Calculations on hexagonal KFeF<sub>4</sub> (No. 187) with r2SCAN+U yield a density of 2.08 g/cc and a decomposition energy ΔE<sub>d</sub> (compound minus competing phases) of 85 meV per atom.

Calculations on tetragonal RaCdBr<sub>4</sub> (No. 88) with r2SCAN+rVV10 yield a magnetic moment per atom of 0.00 μ_B/atom.

Calculations on monoclinic Li<sub>5</sub>BiO<sub>5</sub> (No. 12) with r²SCAN yield a magnetic moment per atom of 0.00 μ_B/atom.

Calculations on cubic K<sub>2</sub>NaAlF<sub>6</sub> (No. 225) with PBEsol, at 300 K with vibrations yield a mean atomic volume at T = 300 K from the PBEsol functional with lattice vibrations of 13.85 A^3/atom. In the lab, K2NaAlF6 (Fm-3m) shows a volume of 13.36 Å³/atom (diffraction).